- CuInAsCl (space group No. 24), (100)-plane biaxial strain: +1%: PET-OMat-S (machine-learned potential) energy relative to the unstrained cell 0.577 meV/atom, mean in-plane stress, positive in tension 0.359 GPa
- AlPO₄ (space group No. 82): r2SCAN lowest optical phonon at the zone centre (negative if imaginary) 126.9 cm⁻¹
- NiAs-type CrSb (space group No. 194): PBEsol formation energy 0.1 eV/atom [lab value: formation enthalpy -5.999 kJ/mol, or -0.03109 eV/atom (powder, 298 K, high-temperature direct synthesis calorimetry)]
- In2Ga2P3As (space group Pmm2), -2% uniaxial strain along [100]: LDA electron effective mass 0.05 m_e
- SrBiO₂Cl (space group No. 63): PBE computed smallest direct gap 3.548 eV [lab value: band gap 3.5 eV (powder)]
- ScInN2 (space group P4/mmm): HSEsol computed band gap 1.7 eV
- wurtzite CdSe (space group P63mc), -0.8% biaxial strain in the (11-20) plane: PBE+D3(BJ) computed smallest direct gap 0.604 eV [lab value: unstrained CdSe (P63mc): band gap 1.74 eV (300 K)]
- L10 NiFe (space group P4/mmm), +1% uniaxial strain along [100]: PBEsol volume 11 Å³/atom [lab value: unstrained NiFe (P4/mmm): volume 11.49 Å³/atom (diffraction)]
- ordered Cd₁.₅Mg₀.₅SnO₄ (space group No. 6), (100)-plane biaxial strain: -2%: PBEsol mean in-plane stress, positive in tension -5.086 GPa
- Lu₂Sn₂O₇ (space group No. 12): PBEsol formation energy -2.5 eV/atom
- TiSSe (space group No. 156), constrained to the SnSSe lattice: PBE+D3(BJ) mean distance to the nearest neighbour 2.558 Å, mean distance from the Ti site to its 6 nearest neighbours 2.558 Å
- 1T-PtTe₂: PBE+D3(BJ) lowest optical phonon at the zone centre (negative if imaginary) 104.8 cm⁻¹
- BiRuFe2O6 (space group R3): LAK (remark: doubtful: it includes the strain energy of another functional's geometry) formation energy -1.5 eV/atom
- Pb₃SnRu₂O₉ (space group No. 123), (110)-plane biaxial strain: +0.5%: PBEsol lattice constant a 3.988 Å, lattice constant c 12.00 Å, density 9.454 g/cm³, mean distance to the nearest neighbour 2.136 Å, shortest distance from Ru to its first shell of neighbours 1.938 Å, longest distance from Ru to its first shell of neighbours 1.994 Å
- MoS₂, two-dimensional (2D) nanosheet: PBEsol (remark: without LO-TO splitting) highest zone-center phonon 473 cm-1
- CdSnO₃ (space group No. 12): PBEsol volume 14 Å³/atom